With GW (G₀W₀@r2SCAN), we obtain for MgAl$_{2}$O$_{4}$ spinel a calculated band-gap energy of 8.74 eV.
Calculations on MgCd2ZnGe4N8 (Pc) with HSE06+D3 yield a calculated band-gap energy of 3.09 eV.
Calculations on V$_{2}$AlC MAX phase (#194) with HSE06 yield a calculated band-gap energy of 0.00 eV. In the lab, V2AlC (P63/mmc) shows a band gap of 0 eV (MAX phase, a metal, no gap).
With HSE06, we obtain for Cs4SnGeSi2 (C2/c) a calculated band-gap energy of 1.41 eV.
With HSE06, we obtain for OsSbSe (#14) a calculated band-gap energy of 1.81 eV.
With HSE06, we obtain for Sm$_{3}$Au$_{3}$Sb$_{4}$ (#220) (remark: 4f levels left out) a calculated band-gap energy of 0.91 eV.
With HSE06, we obtain for Sr$_{4}$YBi$_{2}$AlO$_{12}$ (#2) a calculated band-gap energy of 3.00 eV.
Calculations on Ca15ZnO16 (I41/amd) with r2SCAN0 yield a calculated band-gap energy of 6.21 eV.
Calculations on Li$_{2}$PrAlO$_{4}$ (#121) with HSE06 (remark: 4f levels left out) yield a calculated band-gap energy of 6.21 eV.
Calculations on Mg2BeGa4Al2Te12 (C2) with HSE06 yield a calculated band-gap energy of 2.20 eV.
Calculations on SbSBr (#62) with HSE06 yield a calculated band-gap energy of 2.39 eV. Experiment gives it an optical gap of 2.2 eV (approximate, light absorption).
With HSE06, we obtain for HgMo$_{4}$S$_{8}$ (#36) a calculated band-gap energy of 1.10 eV.
Calculations on Ga$_{3}$IrO$_{6}$ (#11) with HSE06 yield a calculated band-gap energy of 2.11 eV.
With HSE06, we obtain for BaSi$_{2}$O$_{2}$N$_{2}$ (#60) a calculated band-gap energy of 4.43 eV. Experiment gives BaSi2O2N2 (phase not stated) a band gap of 6.6 eV.
With HSE06, we obtain for TlSc$_{3}$O$_{5}$ (#62) a calculated band-gap energy of 3.56 eV.
With HSE06, we obtain for Ca$_{4}$Zn$_{2}$As$_{2}$Te$_{3}$ (#164) a calculated band-gap energy of 1.07 eV.
Calculations on Pb2Ta2O7 (C2/c) with r2SCAN+rVV10 yield a calculated band-gap energy of 2.78 eV.
With HSE06, we obtain for Sr$_{3}$ZrSi$_{2}$O$_{9}$ (#14) a calculated band-gap energy of 6.31 eV.
With r2SCAN+rVV10, we obtain for Mg$_{19}$Cd$_{5}$Te$_{23}$ (#38) a calculated band-gap energy of 2.08 eV.
Calculations on Mg$_{2}$CdSe$_{3}$ (#164) with HSE06 yield a calculated band-gap energy of 1.75 eV.
Calculations on BaNb2O6 (P-31m) with HSE06 yield a calculated band-gap energy of 4.94 eV. Experimentally, BaNb2O6 (C2221) has a band gap of 3.84 eV (powder, diffuse reflectance).
Calculations on Zn2AsCl (I-42d) with HSE06 yield a calculated band-gap energy of 2.29 eV.
Calculations on ordered ZnTe$_{0.5}$Se$_{0.5}$ (#122) with HSE06 yield a calculated band-gap energy of 2.29 eV. When ZnTe0.5Se0.5 (alloy, F-43m) is measured, the band gap is 2.12 eV.
With r2SCAN, we obtain for TiNb2WMoTc2 (Pnma) a calculated band-gap energy of 0.00 eV.
Calculations on CrRhO$_{3}$ (#148) with HSE06 yield a calculated band-gap energy of 3.45 eV.
With DD-r2SCANH with spin-orbit coupling, we obtain for AgZn$_{2}$AlTe$_{4}$ (#121) a calculated band-gap energy of 2.03 eV.
Calculations on In7Ga5O18 (P-62m) with HSE06 yield a calculated band-gap energy of 3.10 eV.
With r2SCAN+rVV10, we obtain for LiCuSiS$_{3}$ (#4) a calculated band-gap energy of 2.17 eV.
With HSE06, we obtain for Si2Te3 (P-3) a calculated band-gap energy of 2.64 eV. Experiment gives Si2Te3 (hexagonal, P-31c) a band gap of 1.89 eV.
Calculations on GdMnSc$_{30}$Te$_{16}$S$_{32}$ (#25) with r2SCAN+rVV10 yield a calculated band-gap energy of 0.12 eV.
With DD-r2SCANH with spin-orbit coupling, we obtain for BaMg2GaAlN4 (P2/m) a calculated band-gap energy of 3.69 eV.
Calculations on SrAl$_{2}$S$_{4}$ (#66) with HSE06 yield a calculated band-gap energy of 2.40 eV.